First-principles data

compound & symmetry & case & theory & mean atomic volume [Å³/atom] & measured \\
\hline
GaZn₄CdOs₂ & R3̄m & under an applied pressure of 4 GPa & DFT-PBE & 15 & - \\
NiAs-type PtSn & P63/mmc & - & DFT-PBEsol & 20 & volume 19.81 Å³/atom (diffraction) \\
RuBiO₃ & R3c & - & PET-OMAD-S (machine-learned potential) & 12 & - \\
InGaSeS & P3m1 & at 4 GPa & PBE+D3(BJ) & 23 & - \\
HfSi₅N₈ & I4̄ & [001] axis strained uniaxially by +1.6% & DFT-PBEsol & 11 & - \\
Ga₂Rh₃La & P6/mmm & (0001)-plane biaxial strain: +2% & DFT-PBEsol & 17 & - \\
YCu4Al8 & I4/mmm & -1.5% biaxial strain in the (001) plane & PET-OMAD-S (machine-learned potential) & 15 & - \\
TiO₂ (titania) & Fd3̄m & - & CHGNet 0.3.0 (machine-learned potential) & 13 & TiO2 (P42/mnm): volume 10.38 Å³/atom (diffraction) \\